Simulation summary

Calculations on WVSeTe₃ in P3m1 with DFT (PBE) yield a net magnetic moment μ of 0.1 Bohr magnetons per atom.
With DFT-LDA, we obtain for ScB3N4 in P3m1 (remark: doubtful: it includes the strain energy of another functional's geometry) a formation energy from the elements of -1.1 eV atom⁻¹.
Calculations on beta-GaAlO₃ with PBE0@PBE yield a calculated bandgap energy of 5.5 eV. When GaAlO3 (alloy, R-3c) is measured, the band gap is 6.45 eV (film, XPS energy-loss onset).
Calculations on CdZnSe₂ in P3m1 with PET-OMAD-S+D3(BJ) (machine-learned potential) (remark: without LO-TO splitting) yield a highest optical phonon frequency at Γ of 220 cm^-1.
Calculations on AuBiSeTe in P3m1 (at a pressure of 2 GPa) with r2SCAN meta-GGA yield an electronic density of states near the Fermi level (within about 0.2 eV) of 0.201 states/eV per atom and a ⟨vF⟩ of 3.310 10⁵ m/s.
With MACE-MPA-0 (machine-learned potential), we obtain for AgInSeS in I2₁2₁2₁ a formation energy from the elements of -0.4 eV atom⁻¹.
With DFT (PBEsol), we obtain for Cs2NaLaCl6 in P4/mmm (at 2 GPa) a calculated minimum direct energy gap of 3.834 eV.
Calculations on MgS in F-43m with TPSS yield a calculated bandgap energy of 3.7 eV.
With r2SCAN meta-GGA, we obtain for HfWMo₂N₄ in C2/m (+3% equibiaxial strain in (001)) an a-axis length of 12.85 Å, a b lattice parameter of 3.011 Å, a cell length c of 4.962 Å, a calculated density of 11.59 g/cm^3, a mean nearest-neighbor separation of 2.208 Å and a minimum first-shell distance around W of 2.218 Å.
With revPBE+D3(BJ), we obtain for LuAlO3 in R-3c a cell volume per atom of 10 Å^3/atom.
Calculations on cubic barium titanium oxide in Pm-3m (-1.2% axial strain in the [110] direction) with r2SCAN meta-GGA yield a cell volume per atom of 13 Å^3/atom. In the lab, unstrained BaTiO3 (Pm-3m) shows a volume of 13.61 Å³/atom (diffraction).
Calculations on Cd₅SSe₂Te₂ in R3m with DFT (PBEsol) yield an electronic density of states near the Fermi level (within about 0.2 eV) of 0.232 states/eV per atom.